Task: estimate the SevenNet-0 (machine-learned potential) result for LuSe$_4$Ta (P-4m2, no. 115).
Answer: formation energy -0.98 eV atom⁻¹

Task: estimate the PET-OMAD-S (machine-learned potential) result for ordered Si$_{0.5}$Ge$_{0.125}$Sn$_{0.375}$ (Cmm2, no. 35).
Answer: Hill shear modulus 29.17 GPa, isotropic Young's modulus in the Voigt–Reuss–Hill (VRH) scheme 75.59 GPa, Poisson's ratio (Voigt–Reuss–Hill average) 0.296, empirically predicted hardness H$_V$ 4.405 GPa, polycrystalline longitudinal elastic wave velocity v$_l$ 4.756 km/s and transverse sound velocity v$_t$ of the polycrystalline aggregate 2.561 km/s

Task: estimate the PBE+D3(BJ) result for ordered ZrSe$_{1.5}$S$_{0.5}$ (Cm, no. 8) ((100) in-plane biaxial strain of +1%).
Answer: energy difference ΔE with respect to the unstrained lattice 1.719 meV per atom and average in-plane normal stress (+ tensile, − compressive) 1.340 GPa

Task: estimate the LDA result for AlGaN$_3$Sc (Imm2, no. 44) ((001) in-plane biaxial strain of -1%).
Answer: energy difference ΔE with respect to the unstrained lattice 3.709 meV per atom and average in-plane normal stress (+ tensile, − compressive) -5.777 GPa

Q: What does LDA give for NbS$_3$Se$_3$Sn$_2$ (P3m1, no. 156)?
A: The density of states within about 0.2 eV of the Fermi energy is 0.296 states/eV per atom.

Task: estimate the SevenNet-l3i5 (machine-learned potential) result for pyrochlore Cd$_2$O$_7$Ta$_2$.
Answer: cell volume per atom 13.2 Å^3/atom
In the lab, Cd2O7Ta2 (Fd-3m) shows a volume of 12.71 Å³/atom (diffraction).

Q: What does SCAN give for MoHfSe3Te (P3m1) (remark: doubtful: it includes the strain energy of another functional's geometry)?
A: The formation energy is -0.74 eV atom⁻¹.

Q: What does PW91 give for Sn3SSe5 (P3m1)?
A: The hole effective mass (harmonic mean over directions) is 0.710 m0.

Q: What does PBE give for ordered In$_{0.5}$Al$_{0.5}$N (P3m1, no. 156) (+1.5% strain applied along the [0001] axis)?
A: The cell volume per atom is 13.3 Å^3/atom.

Task: estimate the MACE-MPA-0 (machine-learned potential) result for Au$_2$Se$_3$ (Fdd2, no. 43).
Answer: lowest zone-center optical phonon frequency (negative if imaginary) 41.15 cm-1

Q: What does CHGNet 0.3.0 (machine-learned potential) give for Ga2AlP2Sb (Imm2)?
A: The cell volume per atom is 23.2 Å^3/atom.

Task: estimate the r2SCAN+rVV10 result for ZrWS4 (P2/m) (at 0.5 GPa).
Answer: density of states within about 0.2 eV of the Fermi energy 0.522 states/eV per atom

Q: What does MACE-MPA-0 (machine-learned potential) give for Fe$_2$Ni$_3$ (R-3m, no. 166)?
A: The lowest zone-center optical phonon frequency (negative if imaginary) is 77.92 cm-1.

Task: estimate the PBE result for an ultrathin sheet of ordered Hf$_{0.5}$Zr$_{0.5}$Se$_2$ (+2.4% in-plane uniaxial strain perpendicular to the shortest lattice vector) (remark: doubtful).
Answer: electron effective mass m* 0.31 m0

Q: What does PBE0@PBE give for Al$_2$HfO$_6$Sr (R32, no. 155)?
A: The calculated E$_g$ (direct) is 6.178 eV.

Q: What does AM05 give for Lu$_2$O$_9$Sc$_3$Y (P3m1, no. 156) ((0001) in-plane biaxial strain of -3%)?
A: The hole effective mass (harmonic mean over directions) is 0.916 m0.

Q: What does MACE-MPA-0 (machine-learned potential) give for BaSrIn2As2 (Pm)?
A: The formation energy is -0.69 eV atom⁻¹.

Task: estimate the r²SCAN result for F$_3$In (R-3c, no. 167) (at p = 5 GPa).
Answer: ΔV/V -11.40 %

Q: What does r²SCAN give for ordered Hf$_{0.2}$Ti$_{0.8}$N (I4/m, no. 87) ((100) in-plane biaxial strain of -4.5%)?
A: The lattice constant c is 4.115 Å, the mass density is 7.794 g cm⁻³, the avg. NN distance r$_{NN}$ is 2.048 Å, the shortest bond length from N to its first coordination sphere is 2.033 Å, the longest N–neighbour distance in the first coordination sphere is 2.234 Å and the strain component in the direction normal to (100) is 2.842 %.

Task: estimate the r²SCAN result for ordered GaP$_{0.5}$As$_{0.5}$ (P3m1, no. 156).
Answer: Debye temperature derived from elastic moduli 395.1 K

Q: What does LDA give for Cl$_6$TeTl$_2$ (Fm-3m, no. 225) ((001) in-plane biaxial strain of +0.75%)?
A: The mass density is 5.403 g cm⁻³, the avg. NN distance r$_{NN}$ is 2.712 Å, the shortest bond length from Te to its first coordination sphere is 2.503 Å, the longest Te–neighbour distance in the first coordination sphere is 2.510 Å and the strain component in the direction normal to (001) is -0.848 %.

Task: estimate the revPBE result for AgAu$_2$ (Immm, no. 71) ((001) in-plane biaxial strain of -4.5%) (remark: doubtful).
Answer: average band velocity magnitude at E$_F$ 11.85 10⁵ m/s

Q: What does CHGNet 0.3.0 (machine-learned potential) give for MgO$_4$SiZn (C2/m, no. 12) (-1% strain applied along the [010] axis)?
A: The energy difference ΔE with respect to the unstrained lattice is 0.044 meV per atom and the uniaxial stress (tension positive) is -0.058 GPa.

Q: What does SevenNet-l3i5+D3(BJ) (machine-learned potential) give for ordered W$_{0.75}$Mo$_{0.25}$Se$_{1.5}$Te$_{0.5}$ (Pm, no. 6) ((001) in-plane biaxial strain of -1.6%)?
A: The energy difference ΔE with respect to the unstrained lattice is 6.319 meV per atom and the average in-plane normal stress (+ tensile, − compressive) is -3.039 GPa.

Q: What does PBEsol give for C$_6$TaV$_4$W (P-6, no. 174) ((0001) in-plane biaxial strain of -1.6%)?
A: The calculated VBM–CBM gap is 0.00 eV.

Q: What does PBEsol give for NaSi (Fm-3m, no. 225)?
A: The formation energy is 0.94 eV atom⁻¹.

Task: estimate the PBEsol result for CrO$_6$Re (P4mm, no. 99).
Answer: density of states within about 0.2 eV of the Fermi energy 0.267 states/eV per atom

Q: What does r²SCAN give for FeN$_2$RbSc (P-4m2, no. 115) (remark: not the ground state)?
A: The magnetic moment per atom is 0.78 μ_B/atom.

Task: estimate the PBE result for FeHf$_2$KO$_6$ (Amm2, no. 38).
Answer: lattice constant a 8.166 Å, unit-cell edge length b 5.696 Å, lattice constant c 6.033 Å, mass density 6.485 g cm⁻³ and avg. NN distance r$_{NN}$ 2.077 Å

Q: What does r²SCAN give for Ni$_4$P$_4$SrZr (C2/m, no. 12) (at p = 9 GPa)?
A: The density of states within about 0.2 eV of the Fermi energy is 0.294 states/eV per atom.

Q: What does LAK give for ZrNb3C2N2 (P-3m1) (P-3m1 order with 12% unlike pairs)?
A: The density of states within about 0.4 eV of the Fermi energy is 0.363 states/eV per atom.

Task: estimate the LDA result for TaMoS2Se2 (P3m1).
Answer: density of states within about 0.2 eV of the Fermi energy 0.427 states/eV per atom